Calculated properties

cubic Na$_6$PO$_5$Br (No. 216) | r²SCAN | cell volume per atom 16 Å³ per atom
monoclinic Au$_2$CuSn$_4$ intermetallic (No. 12), at 1.5 GPa | r²SCAN | cell volume per atom 22 Å³ per atom
tetragonal AlBN$_2$ (No. 115), +3% biaxial strain in the (110) plane | PET-OMat-S (machine-learned potential) | cell volume per atom 8 Å³ per atom
tetragonal lanthanum rhodium gallium germanide (La$_2$RhGa$_4$Ge$_2$) (No. 139) | r²SCAN | cell volume per atom 21 Å³ per atom
tetragonal sodium cadmium indium selenide (NaCd$_2$InSe$_4$) (No. 121) | MS0 | cell volume per atom 30 Å³ per atom
hexagonal Zr$_3$Ti$_3$CoSeS (No. 174) | SG4 | cell volume per atom 16 Å³ per atom
tetragonal magnesium bismuth oxide (MgBi$_2$O$_6$) (No. 136) | PBEsol | cell volume per atom 13 Å³ per atom
monoclinic tin selenide (Sn$_3$Se$_4$) (No. 12), -3% biaxial strain in the (001) plane | MACE-MPA-0 (machine-learned potential) | cell volume per atom 28 Å³ per atom
orthorhombic ScZr$_2$Au$_3$Al$_3$ intermetallic (No. 38), -1% biaxial strain in the (001) plane | LDA | cell volume per atom 18 Å³ per atom
monoclinic HfZrSiGe (No. 11) | PBEsol | cell volume per atom 18 Å³ per atom
tetragonal MgScIn$_6$ intermetallic (No. 123) | PBEsol | cell volume per atom 23 Å³ per atom
cubic sodium silver aluminum fluoride (NaAg$_2$AlF$_6$) (No. 225), at 4.5 GPa | PET-OMat-S (machine-learned potential) | cell volume per atom 12 Å³ per atom
rhombohedral zinc lead oxide (ZnPbO$_3$) (No. 148) | HSE06 | cell volume per atom 12 Å³ per atom
Ti2CdCl4 (C2/m) | PET-OMat-S (machine-learned potential) | cell volume per atom 27 Å³ per atom
cubic SrNbO$_3$, at 15 GPa | MS0 | cell volume per atom 12 Å³ per atom; vs measured: SrNbO3 (Pnma) at ambient pressure: volume 13.07 Å³/atom (diffraction)
Rh7Sn3 (C2/m), at 6 GPa | r²SCAN | cell volume per atom 15 Å³ per atom
tetragonal Sc$_5$HfLi$_4$ intermetallic (No. 123) | r2SCAN+rVV10 | cell volume per atom 22 Å³ per atom
ZnB2C8N8 (P-3m1) | PET-MAD-S 1.6+D3(BJ) (machine-learned potential) | cell volume per atom 15 Å³ per atom
orthorhombic TiTaCo$_4$Ir$_2$ intermetallic (No. 25) | PET-OMat-S (machine-learned potential) | cell volume per atom 13 Å³ per atom
W4S3Se5 (Pm), -0.8% biaxial strain in the (001) plane | GFN1-xTB (tight binding) (remark: doubtful: it relaxed to a cell whose proportions differ from the given one's by over 8%) | cell volume per atom 18 Å³ per atom
orthorhombic Fe$_5$SbAs$_3$ (No. 44) | PET-OMat-S (machine-learned potential) | cell volume per atom 15 Å³ per atom
cubic Li$_3$Sn intermetallic (No. 225) | PBEsol | cell volume per atom 17 Å³ per atom
trigonal Mn$_4$Ga$_2$GeC (No. 164) | PBEsol | cell volume per atom 12 Å³ per atom
trigonal CoAu$_3$Ta$_4$ intermetallic (No. 164) | LDA | cell volume per atom 18 Å³ per atom
trigonal magnesium mercury zinc telluride (MgHgZn$_4$Te$_6$) (No. 156) | HSE06 | cell volume per atom 31 Å³ per atom
tetragonal Sr$_4$Zn intermetallic (No. 139), -1.2% biaxial strain in the (100) plane | PBEsol | cell volume per atom 41 Å³ per atom
trigonal La$_9$Co$_2$NiBi$_3$ intermetallic (No. 164), -1.2% uniaxial strain along [1-100] | PET-MAD-S 1.6 (machine-learned potential) | cell volume per atom 30 Å³ per atom
CdInGaGeN4 (I-4), -1% uniaxial strain along [100] | MACE-MPA-0 (machine-learned potential) | cell volume per atom 14 Å³ per atom
tetragonal MnNi$_5$Fe$_2$ intermetallic (No. 139), -1% biaxial strain in the (001) plane | PBEsol | cell volume per atom 11 Å³ per atom
rhombohedral cobalt rhodium chloride (CoRhCl$_6$) (No. 148), at 6 GPa | rMS-RPBEl (remark: doubtful) | cell volume per atom 19 Å³ per atom
orthorhombic Co$_2$RhNi$_2$Al$_5$ intermetallic (No. 38), -0.5% biaxial strain in the (010) plane | PBEsol | cell volume per atom 12 Å³ per atom
rhombohedral MgBiSeS (No. 160) | r²SCAN | cell volume per atom 23 Å³ per atom